compound & space group & method & result & observed \\
\hline
Ti3Pb & P6_3/mmc & PBEsol & density 8.111 g/cm³; mean distance to the nearest neighbour 2.880 Å; lattice constant a 5.911 Å; lattice constant c 4.747 Å; mean distance from the Pb site to its 12 nearest neighbours 2.957 Å & - \\
Sr2RuNbO6 & P4/mcc & PBEsol & density 6.230 g/cm³; mean distance to the nearest neighbour 2.104 Å; lattice constant a 5.582 Å; lattice constant c 7.958 Å & - \\
CdSnO3 & Pnma & PBEsol & density 7.676 g/cm³; mean distance to the nearest neighbour 2.102 Å; lattice constant a 5.587 Å; lattice constant b 7.903 Å; lattice constant c 5.469 Å; shortest distance from Sn to another atom 2.057 Å & density 7.615 g/cm³ (perovskite type, X-ray cell volume), a = 5.577, b = 7.874, c = 5.458 Å (single crystal, 300 K, on the paper's own axes) \\
NbPtS2Se2 & Imm2 & PBE & density 6.510 g/cm³; mean distance to the nearest neighbour 2.449 Å; lattice constant a 6.838 Å; lattice constant b 7.563 Å; lattice constant c 10.06 Å; mean distance from the Nb site to its 6 nearest neighbours 2.562 Å & - \\